Computed values

compound  space group  case  method  remark  calculated VBM–CBM gap [eV]  measured
Co2MnY2  Immm, no. 71  -  DFT (LDA)  -  0.0  -
Ca2LaNbO6  C2/m, no. 12  -  DFT (r2SCAN)  -  3.5  -
Ge2Pd3Ru3Si  Amm2, no. 38  -  hybrid DFT (HSE06)  -  0.0  -
Al2C  P-3m1, no. 164  -  r2SCAN+rVV10  -  0.0  -
MnTe2Zn  P-4m2, no. 115  -  hybrid DFT (HSE06)  -  2.2  MnTe2Zn (alloy, F-43m): optical gap = 2.0 eV (UV-vis-NIR absorption edge)
BaMg2As2O8  R-3  at 3 GPa  hybrid DFT (HSE06)  -  5.7  -
Ga5InP5Sb  P3m1, no. 156  ε_biax = -1.2% in the (0001) plane  DFT-PBEsol  -  0.0  -
Cd2PbS2Se  Cmc21, no. 36  -  hybrid DFT (HSE06)  -  2.6  -
CaF6HgSr  Imm2, no. 44  -  DFT-PBEsol  -  3.0  -
Ag2B  P63/mmc, no. 194  -  hybrid DFT (HSE06)  -  0.0  -
CaGa2Mg2N4  Cm, no. 8  -  HSEsol  -  2.8  -
HgNO2  P21/c, no. 14  P = 3 GPa  DD-RSH-CAM+SOC  -  3.3  -
Cu4FeS4  I-42m, no. 121  uniaxial [001] strain of +3%, laterally clamped  hybrid DFT (HSE06)  -  0.0  -
NVZr2  Immm, no. 71  -  hybrid DFT (HSE06)  -  0.0  -
Cl6CrMg  R-3, no. 148  -  HSEsol  doubtful  0.3  -
RhSbZr  F-43m, no. 216  ε_biax = +0.5% in the (110) plane  DD-RSH-CAM  -  1.3  -